First-principles data

When a two-dimensional (2D) nanosheet of InAlS2Se (Cmc21) (layer number N = 1) is calculated with PET-OMAD-S+D3(BJ) (machine-learned potential), the formation enthalpy is -0.75 eV per atom.

We ran r²SCAN on SrLaAs2O8 (I-4) and found that its unit cell dimension a is 5.219 angstrom and its c is 11.98 angstrom.

When Si substituting for Al (site 1 of 5) in Ga3Al5As4Sb4 (P1) (1 in 10) is calculated with vdW-DF3-opt2, the theoretical HOMO-LUMO energy gap ΔEHL is 0.000 eV.

We ran HISS on a substitutional Co impurity at the Li site (8-fold site) in Li9NS3 (Pm-3m) (substituted fraction x = 1/36) and found that its theoretical width of the largest electronic gap close to EF is 2.709 eV, its theoretical HOMO-LUMO energy gap ΔEHL is 2.709 eV, its total spin magnetic moment of the cell is 2 μB and its largest atomic spin magnetic moment is 1.814 μB.

We ran HSE06 on Ge substituting for Sn in AgGaSn2 (P4/mmm) (12.5% Ge) (remark: doubtful) and found that its electronic density of states near the Fermi level (within about 0.4 eV) is 0.308 states/eV per atom.

When a neutral Ta vacancy in TaW2Mo (F-43m) (32-atom cell) is calculated with r2SCAN+D3(BJ)+SOC, the electronic density of states near the Fermi level (within about 0.4 eV) is 0.536 states/eV per atom.

In experiments on WSSe (P3m1), the optical gap is 1.84 eV (film, 1 layer, photoluminescence band centre). We ran r2SCAN+D3(BJ) on WSSe (P-6m2) and found that its theoretical energy gap is 0.84 eV.

We ran r²SCAN on the (001) surface of CsAu2F7 (C2/c) (9.4 Å film) and found that its electron affinity χ is 5.71 eV.

We ran HSE06 on Ba2SnBi2(100) (P4/mbm) (film 21.0 angstroms in thickness) and found that its theoretical energy gap is 0.00 eV.

When W2MoN3 (C2) is calculated with HSE06, the electronic density of states near the Fermi level (within about 0.4 eV) is 0.453 states/eV per atom.

We ran r²SCAN on a substitutional Pb impurity at the Ba site (site 2 of 3) in Ba5Hf4S13 (I4/mmm) (substituted fraction x = 1/10) and found that its unit cell dimension a is 4.988 angstrom, its c is 45.62 angstrom and its volume change per atom is 0.083 %.

When neutral Ni on the Mg site in MgScNiCu (F-43m) (32-atom supercell, elemental reference states) is calculated with PET-OMat-S (machine-learned potential), the energy of formation is 0.41 eV.

When MnAu3 (I4/mmm) is calculated with PBEsol, the electronic density of states near the Fermi level (within about 0.2 eV) is 0.402 states/eV per atom, the mean Fermi velocity ⟨vF⟩ is 6.995 10⁵ m/s, the spin polarization around the Fermi energy is -25.58 %, the Voigt–Reuss–Hill shear modulus is 33.80 GPa, the Young's modulus E in the Hill approximation is 94.69 GPa and the C11 is 185.9 GPa.

We ran r²SCAN on RhO2(110) (Pa-3) (film 10.2 angstroms in thickness) and found that its surface energy γ is 1.96 J/m^2.

When Cu5Al2Si(100) (I4/mmm) (film 5.6 angstroms in thickness) is calculated with r2SCAN+D4, the surface energy γ is 1.62 J/m^2.

When a neutral Ti vacancy (site 2 of 2) in ordered TiCoCuGa0.5Al0.5 (P-4m2) (32-atom supercell, elemental reference states) is calculated with r2SCAN+SOC (remark: doubtful: it includes the strain energy of another functional's geometry), the energy of formation is 1.35 eV.

We ran PBEsol on YCo4Sn2Ge4(100) (I-42m) (film 9.8 angstroms in thickness) and found that its surface energy γ is 1.61 J/m^2.

We ran r2SCAN+SOC on a substitutional Sn impurity at the Al site (8-fold site) in LaPt4Al3 (R-3m) (substituted fraction x = 1/21) (remark: doubtful: it includes the strain energy of another functional's geometry) and found that its substitution energy E_sub is 2.53 eV.

We ran LDA on a substitutional Pd impurity at the Ir site in Cs2KIrBr6 (Fm-3m) (substituted fraction x = 1/4) and found that its total spin magnetic moment of the cell is 1.004 μB and its largest atomic spin magnetic moment is 0.442 μB.

When W4SnS10 (Cm) is calculated with r2SCAN+D3(BJ), the formation enthalpy is -0.76 eV per atom.

We ran HSE06 on CdZn3S2Se2 (Pm) and found that its theoretical width of the largest electronic gap close to EF is 2.403 eV and its theoretical HOMO-LUMO energy gap ΔEHL is 2.403 eV.

When a substitutional Nb impurity at the Se site in 2H β-GaSe (substituted fraction x = 1/16) is calculated with LDA (remark: doubtful), the total spin magnetic moment of the cell is 0.176 μB and the largest atomic spin magnetic moment is 0.086 μB.

We ran r²SCAN on a substitutional Co impurity at the Nb site in Nb3Al2C (P4132) (substituted fraction x = 1/12) and found that its unit cell dimension a is 7.043 angstrom, its average distance from the dopant site to its 2 nearest neighbors is 2.027 angstrom and its volume change per atom is -2.210 %.

We ran r²SCAN on a substitutional Eu impurity at the Gd site in GdNbO4 (C2/c) (substituted fraction x = 1/4) and found that its total spin magnetic moment of the cell is 27 μB and its largest atomic spin magnetic moment is 6.750 μB.